| compound | space group | system | theory | remark | result | measured |
|---|---|---|---|---|---|---|
| InAlS3 | P63/mmc, #194 | neutral Li_{i}, cell size N_atoms = 30 | r²SCAN | - | calculated maximum bandgap in the neighbourhood of the Fermi energy 1.810 eV; calculated HOMO-LUMO gap 0.000 eV | - |
| Mg3Al2O6 | R3m | - | r²SCAN | - | calculated maximum bandgap in the neighbourhood of the Fermi energy 4.406 eV; calculated HOMO-LUMO gap 4.406 eV | - |
| LiInO2 | P4/nmm, #129 | Mn_{Li}, +1.5% biaxial strain in the (001) plane (indexed on the ordered cell), 25% Mn doping | HSE06 | doubtful: the moment doesn't fit the electron count, so bands are partly filled on this k-mesh | calculated maximum bandgap in the neighbourhood of the Fermi energy 0.270 eV; calculated HOMO-LUMO gap 0.000 eV; M_tot per cell 4.889 Bohr magnetons; maximum spin magnetic moment on a single atom 4.395 Bohr magnetons | undoped LiInO2 (tetragonal, I41/amd): band gap = 4.0 eV (powder, UV-vis diffuse reflectance) |
| M'-type YTaO4 | - | neutral Ta_{Y}, cell size N_atoms = 24 | PBE | - | calculated maximum bandgap in the neighbourhood of the Fermi energy 3.659 eV; calculated HOMO-LUMO gap 0.000 eV | undoped YTaO4 (P2/c): band gap = 5.1 eV (powder, absorption edge and luminescence excitation) |
| InGaAl2N4 | P-42m | neutral Ga-on-In antisite, 32-atom cell | HSE06@PBE | - | calculated maximum bandgap in the neighbourhood of the Fermi energy 3.373 eV; calculated HOMO-LUMO gap 3.373 eV | - |
| ordered Ge0.3Si0.7 | C2, #5 | Sn_{Ge} (site 1 of 2), on 1 of 9 sublattice sites | PBE | - | calculated maximum bandgap in the neighbourhood of the Fermi energy 0.609 eV; calculated HOMO-LUMO gap 0.609 eV | Ge0.3Si0.7 (alloy, amorphous): optical gap = 1.55 eV (film, hydrogenated (a-Si1-xGex:H), glow discharge) |
| WMo3Te8 | P-6m2 | Sb substituting for Te (site 2 of 4), 1 in 24 | r²SCAN+rVV10 | - | calculated maximum bandgap in the neighbourhood of the Fermi energy 0.473 eV; calculated HOMO-LUMO gap 0.000 eV | - |
| GaAlB4N6 | P3m1, #156 | Si_{B} (site 3 of 4), with 6.25% silicon | PBE | - | calculated maximum bandgap in the neighbourhood of the Fermi energy 1.603 eV; calculated HOMO-LUMO gap 0.140 eV | - |
| LaYNb2O8 | C2, #5 | Re_{Nb} (site 2 of 2), on 1 of 4 sublattice sites | HSE06@PBE | - | calculated maximum bandgap in the neighbourhood of the Fermi energy 2.294 eV; calculated HOMO-LUMO gap 2.278 eV; M_tot per cell 2 Bohr magnetons; maximum spin magnetic moment on a single atom 1.349 Bohr magnetons | - |
| CoCl2 | - | Li_{Co} in a sheet, with 14.3% lithium | HSE03 | doubtful | calculated maximum bandgap in the neighbourhood of the Fermi energy 3.183 eV | - |
| Al3GaN4 | Pm-3m | neutral Al vacancy, 32-atom cell | HSEsol | doubtful: the moment doesn't fit the electron count, so bands are partly filled on this k-mesh | calculated maximum bandgap in the neighbourhood of the Fermi energy 2.796 eV; calculated HOMO-LUMO gap 0.000 eV; M_tot per cell 1.247 Bohr magnetons; maximum spin magnetic moment on a single atom 0.100 Bohr magnetons | Al3GaN4 (alloy, P63mc): band gap = 5.2 eV (film, doped, 295 K, photoluminescence) |
| SrS2 | I4/mcm, #140 | neutral Vac_{S}, cell size N_atoms = 24 | HSE06@PBE | - | calculated maximum bandgap in the neighbourhood of the Fermi energy 2.555 eV; calculated HOMO-LUMO gap 2.555 eV | SrS2 (C2/c): band gap = 2.47 eV (nanostructure, diffuse reflectance) |